GeSi$_2$N$_4$ [P2$_1$/m] by PET-MAD-S 1.6 (machine-learned potential) → average volume per atom 11.0 Å³ per atom
In$_2$SbCl [Pmn2$_1$], +1% uniaxial strain along [010] by DFT (PBEsol) → average volume per atom 28.9 Å³ per atom
Ba$_3$HfTi$_2$O$_9$ [Pmm2], +1.2% biaxial strain in the (100) plane by PET-OMat-S (machine-learned potential) → average volume per atom 14.2 Å³ per atom
wurtzite GaP [P6$_3$mc], -0.8% uniaxial strain along [0001] by GFN1-xTB (tight binding) → average volume per atom 22.4 Å³ per atom; vs experimental value: unstrained GaP (F-43m): volume = 20.24 Å³/atom (diffraction)
Co$_2$AuBi [P2$_1$], at 4 GPa by PET-OMat-S (machine-learned potential) → average volume per atom 16.4 Å³ per atom
tetragonal NaNbO$_3$ [P4/mbm], +1% biaxial strain in the (100) plane by DFT (PBEsol) → average volume per atom 12.0 Å³ per atom; vs experimental value: unstrained NaNbO3 (Pbcm): volume = 11.89 Å³/atom (diffraction)
CuAu-ordered InGaSb$_2$ by DFT-LDA → average volume per atom 31.0 Å³ per atom
CaC2-type BaC$_2$ by r2SCAN meta-GGA → average volume per atom 23.2 Å³ per atom
Sr$_2$PbSnO$_6$ [P4/mmm] by DFT (PBEsol) → average volume per atom 14.3 Å³ per atom
Sr$_2$TiSnO$_6$ [P4/mmm] by DFT (PBEsol) → average volume per atom 12.6 Å³ per atom
TaSi2C3 [I-4m2] by r2SCAN meta-GGA → average volume per atom 11.7 Å³ per atom
Co$_3$Sn$_2$S$_2$ [R$\bar{3}$m] by MACE-MPA-0 (machine-learned potential) → average volume per atom 15.5 Å³ per atom; vs experimental value: volume = 15.54 Å³/atom (diffraction)